First-principles data

PBE run on GaAl5As6 (P3m1) (remark: without LO-TO splitting) finished: maximum zone-center phonon frequency (no LO-TO splitting) = 375 1/cm
PET-OMAD-S (machine-learned potential) run on W2TeO9 (P-3m1) (remark: without LO-TO splitting) finished: maximum zone-center phonon frequency (no LO-TO splitting) = 1023 1/cm
MACE-MPA-0+D3(BJ) (machine-learned potential) run on hexagonal ZnS (remark: without LO-TO splitting) finished: maximum zone-center phonon frequency (no LO-TO splitting) = 332 1/cm [expt.: ZnS (F-43m): highest zone-centre phonon 277 cm⁻¹ (Raman scattering at room temperature)]
SevenNet-l3i5 (machine-learned potential) run on NbCu (R-3m) (remark: without LO-TO splitting) finished: maximum zone-center phonon frequency (no LO-TO splitting) = 175 1/cm
PBEsol run on RbIn3Se2 (P6/mmm) (remark: without LO-TO splitting) finished: maximum zone-center phonon frequency (no LO-TO splitting) = 146 1/cm
PET-MAD-S 1.6 (machine-learned potential) run on WGe2 (I4/mmm), at 4.5 GPa (remark: without LO-TO splitting) finished: maximum zone-center phonon frequency (no LO-TO splitting) = 275 1/cm
PET-OMat-S (machine-learned potential) run on Ni2AgAl (Fm-3m), at the lattice parameters of Ni2GaAl (remark: without LO-TO splitting) finished: maximum zone-center phonon frequency (no LO-TO splitting) = 308 1/cm
PBEsol run on Ga3PAsSb (Imm2) (remark: without LO-TO splitting) finished: maximum zone-center phonon frequency (no LO-TO splitting) = 331 1/cm
MACE-MPA-0 (machine-learned potential) run on SrTl (Pm-3m), at the lattice parameters of SrHg (remark: without LO-TO splitting) finished: maximum zone-center phonon frequency (no LO-TO splitting) = 92 1/cm
Stillinger-Weber (force field) run on ZnHgSTe (R3m) (remark: without LO-TO splitting) finished: maximum zone-center phonon frequency (no LO-TO splitting) = 399 1/cm
PBE+D3(BJ) run on ZnSe (P6422) (remark: without LO-TO splitting) finished: maximum zone-center phonon frequency (no LO-TO splitting) = 235 1/cm [expt.: ZnSe (zinc blende, F-43m): highest zone-centre phonon 205 cm⁻¹ (powder, 300 K, Raman scattering)]
PET-MAD-S 1.6 (machine-learned potential) run on In5Sn (R32) (remark: without LO-TO splitting) finished: maximum zone-center phonon frequency (no LO-TO splitting) = 109 1/cm